{"formula": "MoSiC2", "sg": "P3m1, no. 156", "xc": "LDA", "density of states within about 0.2 eV of the Fermi level [states/eV per atom]": 0.307, "mean Fermi velocity [10⁵ m/s]": 3.553}
{"formula": "γ′-Co4N", "xc": "PBE", "density of states within about 0.2 eV of the Fermi level [states/eV per atom]": 1.344, "spin polarisation near the Fermi level [%]": -81.47, "largest spin moment on one atom [μB]": 1.928, "experimental value": "Co4N (Pm-3m): ordered moment = 1.43 μB (film, for Co, 300 K, XMCD)"}